Computed values

LAK predicts that a PbSnSeTe(11-20) slab (R3m) (4.5 Å film) has an E_vac − E_CBM of 3.45 eV.

r²SCAN predicts that an ordered PbS0.5Se0.5(110) slab (P4mm) (18.4 Å film) has an E_vac − E_CBM of 3.29 eV.

PBE predicts that a wurtzite zinc(II) oxide(10-10) slab (5.7 Å film) has an E_vac − E_CBM of 4.55 eV. Measurements on it find an electron affinity of 4.6 eV ((10-10) face).

revPBE predicts that a sheet of hafnium nitride iodide (HfNI) (under -2% of biaxial strain in its plane) has an E_vac − E_CBM of 3.61 eV.

TPSS predicts that the (010) surface of In3PAsSb (Imm2) (8.9 Å film) has an E_vac − E_CBM of 3.96 eV.

rVV10 gives a sheet of ordered GeS0.5Se0.5 (P21/m) (2 layers) an E_vac − E_CBM of 3.66 eV.

r²SCAN gives the (010) surface of Ga5As4Sb (Cm) (4.1 Å film) an E_vac − E_CBM of 3.76 eV.

HSE06@PBE predicts that a (010)-oriented surface of tantala (Ta2O5) (Cmmm) (19.5 Å film) has an E_vac − E_CBM of 4.03 eV. In experiments on Ta2O5 (phase not stated), the electron affinity is 3.3 eV.

RPBE+D3 predicts that the (10-10) surface of wurtzite GaN (P63mc) (5.6 Å film) has an E_vac − E_CBM of 3.74 eV. In experiments on it, the electron affinity is 4.06 eV ((10-10) face, scanning tunnelling spectroscopy in vacuum).

HSE06@PBE gives a sheet of δ-gallium(II) selenide (P63mc) (1 layer) an E_vac − E_CBM of 3.33 eV. As measured, GaSe (phase not stated) has an electron affinity of 3.35 eV.

HSE06@PBE gives a sheet of WS3 (P4/ncc) (2 layers) an E_vac − E_CBM of 4.36 eV.

PBEsol gives a sheet of In6Ga2Se6TeS (remark: doubtful) an E_vac − E_CBM of 4.22 eV.